Simulation summary

Within r²SCAN, MgCa$_{3}$LiB$_{3}$N$_{6}$ in No. 166 (+1.2% biaxial strain in the (0001) plane) is found to have an energy relative to the unstrained cell of 2.339 meV/atom and a mean in-plane stress, positive in tension of 2.559 GPa.

CuNi in No. 221 was studied in WC, where its formation energy equals 0.1 eV/atom.

VMo$_{3}$S$_{8}$ in No. 44 (+4.5% shear strain between [100] and [001]) was studied in vdW-DF, where its density of states within about 0.4 eV of the Fermi level equals 0.245 states/eV per atom.

Within GGA-PBE, AlInSe$_{3}$ in No. 167 (at 8 GPa) is found to have a calculated smallest direct gap of 0.202 eV.

Within SCAN, BaPbTi2O6 in P4mm (remark: doubtful: it includes the strain energy of another functional's geometry) is found to have a formation energy of -3.0 eV/atom.

rock-salt stannous telluride in No. 225 was studied in LAK, where its calculated band gap equals 0.4 eV. Experiment gives it a band gap of 0.2 eV.

Within PBE+D3(BJ), InPS$_{2}$Te$_{2}$ in No. 5 (-3% biaxial strain in the (001) plane, other dimensions held) is found to have an energy relative to the unstrained cell of 8.936 meV/atom and a mean in-plane stress, positive in tension of -1.708 GPa.

Within r²SCAN, wurtzite CdS in P63mc is found to have a volume of 25 Å³/atom. When it is measured, the volume is 25.12 Å³/atom (diffraction).

ordered PbTe$_{0.75}$Se$_{0.25}$ in No. 221 (on the lattice of Ba4Te3Se) was studied in GGA-PBEsol, where its lowest optical phonon at the zone centre (negative if imaginary) equals -88.63 cm⁻¹.

Al$_{2}$GaN$_{3}$ in No. 6 (+1% uniaxial strain along [010], other dimensions held) was studied in HSE06@PBE, where its calculated smallest direct gap equals 4.238 eV. In the lab, Al2GaN3 (alloy, P63mc) shows a band gap of 4.87 eV (film, optical transmittance and reflectance).

B2 RuAl in No. 221 was studied in GGA-PBEsol, where its volume equals 13 Å³/atom. Measurements on it find a volume of 13.39 Å³/atom (diffraction).

Within HSE, CdLi$_{2}$SiTe$_{4}$ in No. 82 (+4.5% shear strain between [100] and [001]) is found to have a calculated smallest direct gap of 2.485 eV.

Within GFN1-xTB (tight binding), ordered Si$_{0.5}$Ge$_{0.5}$ in No. 160 (+0.8% biaxial strain in the (0001) plane) is found to have a lowest optical phonon at the zone centre (negative if imaginary) of 72.59 cm⁻¹.

Within GGA-PBEsol, ordered Sc$_{0.75}$In$_{0.25}$N in No. 123 is found to have a formation energy of -1.5 eV/atom.

A freestanding sheet of MoHfTe$_{4}$ was studied in LDA, where its work function equals 5.2 eV.

Within vdW-DF-C09, GaBP2 in P3m1 is found to have a formation energy of -0.2 eV/atom.